According to rev-vdW-DF2, B3N4Sc (space group #44) (P = 3 GPa) has a lattice constant a of 2.636 Å, a lattice constant b of 9.662 Å, a lattice constant c of 5.289 Å, a density of 3.289 g/cm³, a mean distance to the nearest neighbour of 1.527 Å and a mean distance from the Sc site to its 3 nearest neighbours of 1.899 Å.
According to GGA-PBE, Fe7Ge4 (space group P-6m2) (-0.5% biaxial strain in the (11-20) plane) has a density of states within about 0.4 eV of the Fermi level of 0.835 states/eV per atom, a spin polarisation near the Fermi level of -32.48 %, a largest spin moment on one atom of 2.343 μB, an energy relative to the unstrained cell of 0.481 meV/atom and a mean in-plane stress, positive in tension of -1.261 GPa.
At the AM05 level, barium iron niobate (space group #123) shows a magnetic moment of 0.39 μB/atom.
At the GGA-PBE level, LaO6Sc2Y (space group #164) shows an electron effective mass of 0.98 m_e.
At the PET-MAD-S 1.6 (machine-learned potential) level, Si4Ti3W (space group #25) (under uniaxial strain of -4.5% in the [001] direction, other dimensions fixed) shows an energy relative to the unstrained cell of 18.51 meV/atom and a uniaxial stress, positive in tension of -9.368 GPa.
At the GFN1-xTB (tight binding) level, CN3Ti4 (space group #65) (-0.8% [001] uniaxial strain) shows an energy relative to the unstrained cell of 0.502 meV/atom and a uniaxial stress, positive in tension of -2.424 GPa.
According to GGA-PBE, Al2As2GaN (space group #156) has a shear modulus (Hill average) of 31.55 GPa, a Young's modulus (Hill average) of 83.74 GPa, an elastic constant C11 of 112.9 GPa, an elastic constant C12 of 71.77 GPa, an elastic constant C13 of 44.96 GPa and an elastic constant C33 of 181.6 GPa.
According to HSE06@PBE, PtOS (space group P3m1) has a calculated band gap of 1.39 eV.
At the LDA level, TaNbP2 (space group Imm2) (+4.5% uniaxial strain along [010], other dimensions held) shows an energy relative to the unstrained cell of 32.38 meV/atom and a uniaxial stress, positive in tension of 14.72 GPa.
According to GGA-PBE, AsP3Sn2Zn2 (space group #5) has a calculated smallest direct gap of 0.404 eV.
According to GFN1-xTB (tight binding), Ge3SiSn4 (space group #156) (-1.5% isotropic strain within the (0001) plane) has a volume of 27.7 Å³/atom.
According to HSE06@PBE, a two-dimensional crystal of HfS4Zr has an ionization potential of 6.88 eV.
At the GGA-PBEsol level, Al2InN6Sc3 (space group #8) ((001) biaxial strain, ε∥ = +1.5%, ε⊥ = 0) shows a mean distance to the nearest neighbour of 2.160 Å, a shortest distance from In to its first shell of neighbours of 2.231 Å and a longest distance from In to its first shell of neighbours of 2.326 Å.
According to GGA-PBE, fcc copper has a volume of 12.0 Å³/atom. In experiments on it, the volume is 11.50 Å³/atom (diffraction).
At the GGA-PBE level, Ca4O5Zn (space group #139) (+0.8% [001] uniaxial strain) shows a calculated band gap of 2.38 eV.
According to SevenNet-l3i5 (machine-learned potential), As2CaPd2 (space group #139) (+1% isotropic strain within the (001) plane) has an energy relative to the unstrained cell of 0.791 meV/atom and a mean in-plane stress, positive in tension of 0.655 GPa.